Cs4IrO5 (I4) by r²SCAN => average volume per atom 23.2 Å³ per atom
InLa₅Te₄ (I4/m, #87) by PBEsol => average volume per atom 32.9 Å³ per atom
ordered Mg₀.₇₅Hg₀.₂₅O (Pmn2₁, #31) by r²SCAN => average volume per atom 13.1 Å³ per atom
BiPtTe (P213) by r2SCAN+rVV10 => average volume per atom 25.0 Å³ per atom
Sc5Te8 (C2/m) by r2SCAN+rVV10 => average volume per atom 30.1 Å³ per atom
Ti8O13 (R-3) by r2SCANh => average volume per atom 11.4 Å³ per atom
Sr3In8Sn3 (Immm) by r2SCAN+rVV10 => average volume per atom 28.4 Å³ per atom
Ni₂ErSi₂ (I4/mmm, #139) by r²SCAN => average volume per atom 14.5 Å³ per atom; vs experiment: volume 14.84 Å³/atom (295 K, diffraction)
Nb₂Ca₂O₇ (P-1, #2) by r²SCAN => average volume per atom 14.6 Å³ per atom; vs experiment: Nb2Ca2O7 (Pna21): volume 12.73 Å³/atom (293 K, diffraction)
Co₄Zr₃Ge₂Si₂ (Immm, #71) by PBEsol => average volume per atom 14.1 Å³ per atom
ordered In₀.₂₅Ga₀.₇₅Se (P6₃mc, #186) by r²SCAN => average volume per atom 26.9 Å³ per atom
OsTh₃Te₂ (C2/m, #12) by HSE06 => average volume per atom 30.8 Å³ per atom